First-principles data

Within GGA-PBE, the InGa4As3Sb2 (010) surface (Imm2, no. 44) (8.5 Å film) is found to have a mean nearest-neighbour distance of 2.553 Å, a slab thickness d between the centres of the outermost atoms of 7.277 Å and a minimum nearest-neighbour distance of 2.460 Å. Within PBEsol+D3, a neutral Si vacancy in willemite-II Si3N4 (I-43d) (28-atom cell, N-rich) (remark: doubtful: it includes the strain energy of another functional's geometry) is found to have a defect formation enthalpy ΔHf of 7.55 eV. Within GGA-PBEsol, a neutral vacant gallium site (site 2 of 3) in Ga5AlSb6 (P2, no. 3) (24-atom cell, from the pure elements) is found to have a defect formation enthalpy ΔHf of 2.05 eV. the beta-nickel monoaluminide (110) surface (12.3 Å film) was studied in GGA-PBE, where its surface formation energy equals 1.57 J m⁻². Within r²SCAN, the Mo5As4 (110) surface (I4/m, no. 87) (6.8 Å film) is found to have a workfunction of 4.22 eV. Within GGA-PBEsol, P substituting for C in CoMnCTe (Pmn21) (1 in 8) is found to have an a of 2.984 Å, a unit cell dimension b of 6.857 Å, a cell length c of 5.416 Å, a mean distance between the dopant and its 5 nearest neighbours of 2.303 Å and an atomic volume change ΔΩ/Ω0 of 1.834 %. A carbon-for-nitrogen substitution (site 4 of 6) in Ga2AlN3 (Cm, no. 8) (16.7% C) was studied in r²SCAN, where its theoretical largest gap near EF equals 1.813 eV and its theoretical energy gap between occupied and unoccupied states equals 0.000 eV. Experiment gives Ga2AlN3 (alloy, P63mc) a band gap of 4.09 eV (film, photoluminescence peak). Within r²SCAN+D3(BJ), a neutral vacant indium site in YCdInO4 (R3m, no. 160) (28-atom cell, from the pure elements) is found to have a defect formation enthalpy ΔHf of 8.60 eV. A thin film exposing the (11-20) face of ordered Ga0.5Al0.5N (about 8 Å thick) was studied in GGA-PBE, where its ionization energy equals 5.68 eV. the ordered Hf0.5Zr0.5 (10-10) surface (R-3m, no. 166) (3.7 Å film) was studied in GGA-PBE, where its workfunction equals 3.76 eV. Hf2Sn2Se3S5 (Cm, no. 8) was studied in MACE-MPA-0+D3(BJ) (machine-learned potential), where its Hill shear modulus equals 21.54 GPa, its Hill-averaged Young's modulus equals 53.92 GPa, its largest normal-mode wavenumber at the simulation cell's Brillouin-zone center equals 312.9 1/cm, its alloy formation enthalpy from the P3m1 parent compounds HfSnS4 and HfSnSe4 equals -6.588 meV/atom and its isotropic Poisson ratio (VRH) equals 0.251. Na9Sb2P (Immm, no. 71) was studied in GGA-PBEsol, where its B0 equals 23 GPa.